rev-vdW-DF2 gives Cd6MgS7 in R3m a volume of 25.6 Å³ per atom.
PET-MAD-S 1.6 (machine-learned potential) gives Zn2Sn2BiP2As in C2 a volume of 25.9 Å³ per atom.
DFT-HSE06 gives Mg4SSe3 in Amm2 a volume of 25.4 Å³ per atom.
MS-B86bl predicts that ordered PtAl0.5Ga0.5Ge in P-4m2 has a volume of 17.5 Å³ per atom.
DFT-HSE06 predicts that RuRhPtAl3 in Amm2 has a volume of 13.4 Å³ per atom.
DFT-PBEsol gives ordered In0.4Ga0.4Al0.2P in Imm2 a volume of 22.2 Å³ per atom.
DFT-PBEsol gives ordered Mg0.5Cd0.25Zn0.25Se in P-4m2 (biaxial ε∥ = +1%, (110) plane) a volume of 25.8 Å³ per atom.
DFT (LDA) gives V3TiRh2 in P4mm a volume of 13.2 Å³ per atom.
GAM predicts that Rb2TlInTe2 in Pm has a volume of 47.4 Å³ per atom.
TM gives KGaSnS4 in I-4 a volume of 26.8 Å³ per atom.
DFT-HSE06 predicts that ordered CdS0.2Te0.8 in R3m has a volume of 33.2 Å³ per atom.
vdW-DF3-opt1 predicts that PtAu2 in C2/m has a volume of 16.5 Å³ per atom.
DFT (LDA) predicts that InAlS3 in Cmc21 has a volume of 21.3 Å³ per atom.
DFT-HSE06 predicts that TiNbVW in F-43m (at 1.5 GPa) has a volume of 15.7 Å³ per atom.
DFT (LDA) predicts that KTlSe2 in I4/mcm has a volume of 27.0 Å³ per atom.
rev-vdW-DF2 gives Pt3S2Se4 in P-3m1 a volume of 20.2 Å³ per atom.
DFT-PBEsol gives Bi2Si2O7 in C2/m (at 12 GPa) a volume of 11.8 Å³ per atom.
MACE-MPA-0 (machine-learned potential) gives GdScO3 in Pnma (under uniaxial strain of -2% in the [001] direction) a volume of 12.7 Å³ per atom. In the lab, unstrained GdScO3 (Pnma) shows a volume of 12.47 Å³/atom (diffraction).
DFT-r2SCAN predicts that ordered Rb0.5K0.5Sr0.75Ca0.25Sb in Fmm2 has a volume of 44.1 Å³ per atom.
DFT-PBEsol predicts that K2CsNbO4 in I-4 has a volume of 23.0 Å³ per atom.
PET-OMAD-S (machine-learned potential) gives oP10-FeB4 a volume of 7.0 Å³ per atom. Experimentally, it has a volume of 7.28 Å³/atom (diffraction).
r2SCAN+D3(BJ)-ATM predicts that YScO3 in Imma has a volume of 12.4 Å³ per atom.
MACE-MPA-0 (machine-learned potential) gives Ca3MgO4 in Cmmm a volume of 13.1 Å³ per atom.
MACE-MPA-0 (machine-learned potential) gives B1 InN a volume of 12.9 Å³ per atom. In the lab, InN (P63mc) shows a volume of 15.39 Å³/atom (diffraction).
DFT-HSE06 gives Hf2TiN in P63/mmc a volume of 16.2 Å³ per atom.
mBEEF gives Ga3In2As4Sb in Imm2 a volume of 26.3 Å³ per atom.
DFT-PBEsol predicts that MgLa2Zn3Al4 in P-4m2 has a volume of 20.3 Å³ per atom.
DFT-PBEsol gives Ti4In3 in P6/mmm a volume of 18.5 Å³ per atom.
DFT-PBEsol gives Hf3CN in R3m a volume of 14.1 Å³ per atom.
DFT-r2SCAN predicts that Y2LuGaO in P4/mmm (under an applied pressure of 15 GPa) has a volume of 17.7 Å³ per atom.
DFT-HSE06 gives ordered InP0.75As0.25 in P3m1 a volume of 26.4 Å³ per atom.
optPBE-vdW predicts that VRh2Sn in I4/mmm has a volume of 15.5 Å³ per atom. Experimentally, it has a volume of 15.04 Å³/atom (diffraction).